According to PW91, Ti4Ta2NbVSi8 (space group Cmmm) has a calculated E_gap of 0.00 eV.
At the PBE+rVV10L level, the (001) surface of ReSTe (space group F-43m) (15.3 Å film) shows a calculated E_gap of 0.00 eV.
According to GGA-PBEsol, MgBC (11-20) (space group #187) (4.3 Å slab) has a calculated E_gap of 0.00 eV.
At the RPBE level, NbWO4 (100) (space group #119) (4.0 Å slab) shows a calculated E_gap of 0.00 eV.
According to GGA-PBEsol, wulfenite (PbMoO4) has a calculated E_gap of 2.53 eV.
According to HSE06@PBE, KBiO3 (space group #167) has a calculated E_gap of 0.46 eV. Experimentally, KBiO3 (phase not stated) has a band gap of 2.04 eV.
At the r2SCAN+D3(BJ) level, NiGa2S4 (space group #164) (remark: not the ground state) shows a calculated E_gap of 1.08 eV. In experiments on NiGa2S4 (P-3m1), the optical gap is 1.5 eV (trigonal layered, single crystal, reflectance with Kramers-Kronig analysis).
According to optB86b-vdW, a two-dimensional structure of portlandite (CaH2O2) (thickness of 3 layers) has a calculated E_gap of 3.40 eV.
According to HSE06@PBE, AlTaO4 (space group #15) has a calculated E_gap of 5.25 eV.
At the rSCAN level, the (111) surface of diamond cubic Si (space group Fd-3m) (12.6 Å film, hydrogen-capped) shows a calculated E_gap of 1.19 eV. Measurements on bulk Si (crystalline, Fd-3m) find a band gap of 1.1 eV.
At the GW (G0W0@PBE) level, SrPbZrTiO6 (space group #25) shows a calculated E_gap of 4.24 eV.
According to HSEsol, Pb2Bi2Fe2ZrTiO12 (space group #5) (remark: not the ground state) has a calculated E_gap of 2.49 eV.